Experiment gives unstrained YBaCuFeO5 (alloy, P4/mmm) a highest zone-centre phonon of 675 cm⁻¹ (300 K, Raman). r²SCAN predicts that YBaCuFeO₅ (P4mm) (+2% uniaxial strain along [001], other dimensions held) (remark: not the ground state; without LO-TO splitting) has a highest optical phonon frequency at Γ of 626 1/cm.
r²SCAN gives TiHf₂B₆ (P6/mmm) (remark: without LO-TO splitting) a highest optical phonon frequency at Γ of 877 1/cm.